DFT results

YCa3NP2 (Immm) by GGA-PBEsol → unit-cell parameter a 4.520 angstrom, b 4.564 angstrom, lattice constant c 14.70 angstrom, ρ_calc 3.121 g/cm^3, avg. NN distance rNN 2.511 angstrom
SnCaTeO6 (P312) by HSE06 → E_f -1.85 eV per atom
SnGa2Si3O11 (P1), using the Al2SnSi3O11 cell parameters by r2SCAN+D3(BJ) → avg. NN distance rNN 1.681 angstrom, mean bond length between the Ga site and its 5 nearest neighbours 1.920 angstrom
IrCdCsCl6 (P312), using the CsMgIrCl6 cell parameters by HSE06 (remark: doubtful) → harmonic mean of the directional hole effective masses 2.745 m0
C14H8Hg2I4S6 (P-1), +2.25% biaxial strain in the (001) plane, other dimensions held by HSE06+D3 → calculated minimum vertical band gap 2.795 eV, E_strained − E_unstrained 0.307 meV per atom, average in-plane stress (tensile positive) 0.298 GPa
γ-Ti3O5 by r²SCAN → unit-cell parameter a 10.10 angstrom, b 5.041 angstrom, lattice constant c 7.211 angstrom, ρ_calc 4.368 g/cm^3, avg. NN distance rNN 1.946 angstrom, angle between the a and c axes of the conventional cell 112.2 deg [experiment: a = 10.115, b = 5.074, c = 7.182 Å (on the paper's own axes), density = 4.35 g/cm³ (γ, monoclinic, X-ray density)]
ordered Cd0.2Zn0.8Se0.6Te0.4 (Cm), (001) in-plane biaxial strain of -0.8% by Stillinger-Weber (force field) → E_strained − E_unstrained 1.144 meV per atom, average in-plane stress (tensile positive) -0.884 GPa
In2Sc2YN5 (C2/m) by HSE06 → calculated VBM–CBM gap 2.52 eV
PtN2 (Pa-3), +0.5% uniaxial deformation along [001] by mTASK → CBM effective mass 0.49 m0
wurtzite BP (P63mc) by GFN1-xTB (tight binding) → harmonic mean of the directional hole effective masses 0.294 m0
Cs2LiScCl6 (Fm-3m) by GGA-PBEsol → E_f -2.13 eV per atom
ordered In0.8Ga0.2N (I4/m), -1.6% uniaxial deformation along [100] by MS-B86bl → calculated VBM–CBM gap 0.31 eV [experiment: In0.8Ga0.2N (alloy, P63mc): band gap = 0.98 eV (film, 10 K, photoluminescence)]
HfZrTa4Mo2C6 (Pm), -1.5% biaxial strain in the (010) plane by r²SCAN → unit-cell parameter a 5.334 angstrom, b 3.160 angstrom, lattice constant c 10.29 angstrom, ρ_calc 12.23 g/cm^3, avg. NN distance rNN 2.172 angstrom, minimum first-shell distance around Ta 2.141 angstrom
Pb2ScBiO6 (Fm-3m) by HSE06 → atomic volume 14.1 Å³/atom
Ni3Co2W2 (Cmmm) by GGA-PBEsol → net magnetization 0.50 μ_B/atom
CrCuNi2 (F222) by MACE-MPA-0 (machine-learned potential) → atomic volume 11.7 Å³/atom
MnFe7 (Pmmm) by GGA-PBEsol → lowest Γ-point phonon frequency excluding acoustic modes (imaginary reported as negative) 121.7 1/cm
Ti7Mn2 (C2/m) by r²SCAN → E_f -0.06 eV per atom
Ga2CuIr2CrMn2 (P-4m2) by GGA-PBEsol (remark: doubtful) → ρ_calc 11.87 g/cm^3, avg. NN distance rNN 2.554 angstrom, unit-cell parameter a 4.169 angstrom, lattice constant c 6.032 angstrom, mean bond length between the Mn site and its 8 nearest neighbours 2.573 angstrom
Ga3In3P2As4 (P3m1), +2.4% biaxial strain in (11-20), no Poisson relaxation by r²SCAN → avg. NN distance rNN 2.519 angstrom, minimum first-shell distance around Ga 2.412 angstrom, maximum first-shell Ga–neighbour separation r_max 2.552 angstrom
SiCl4 (I-43m), at 1 GPa by HSE06+BSE → Eb^exc of the direct-exciton ground state 2.520 eV, lowest bright exciton energy 5.880 eV, onset of the high-absorption region (α ≥ 10/μm) 5.717 eV, reflectivity at 589 nm 6.981 %, refractive index at a wavelength of 589 nm 1.718
Cs2CrClBr5 (I4mm) by vdW-DF-cx → near-Fermi-level density of states (DOS, window half-width ≈ 0.2 eV) 1.051 states/eV per atom, spin polarisation in the vicinity of the Fermi level 71.77 %, maximum local spin moment 2.475 μ_B
Zr8Ir5RhMn2 (Cm) by GGA-PBEsol → near-Fermi-level density of states (DOS, window half-width ≈ 0.4 eV) 0.850 states/eV per atom, spin polarisation in the vicinity of the Fermi level -23.26 %, maximum local spin moment 2.669 μ_B
MnH12TeO9 (R3), P = 3 GPa by GGA-PBEsol → calculated VBM–CBM gap 2.09 eV
Ag3Pt4Mn2Fe3 (P2/m) by r²SCAN → near-Fermi-level density of states (DOS, window half-width ≈ 0.4 eV) 0.602 states/eV per atom, spin polarisation in the vicinity of the Fermi level -28.77 %, maximum local spin moment 4.029 μ_B
NiMnCeGe2 (I-4m2) by MS-PBEl → net magnetization 0.92 μ_B/atom
ordered ZrGe0.5Si0.5O4 (I-4) by r²SCAN → harmonic mean of the directional hole effective masses 1.567 m0
ordered In0.5Al0.5Ag3 (P4/mmm) by GAM → atomic volume 18.8 Å³/atom
TaSiC2 (Pmm2) by TPSS → atomic volume 11.6 Å³/atom
FeMnS2 (P-4m2), (001) in-plane biaxial strain of -1% by rev-vdW-DF2 (remark: not the ground state; doubtful: a reported test of magnetic order or of stability may not show what is said of it) → net magnetization 0.31 μ_B/atom
HfCe2O6 (P-3m1) by r2SCAN+rVV10 (remark: doubtful) → CBM effective mass 4.34 m0
HgAgF5 (Immm) by SCAN+rVV10 → near-Fermi-level density of states (DOS, window half-width ≈ 0.2 eV) 0.380 states/eV per atom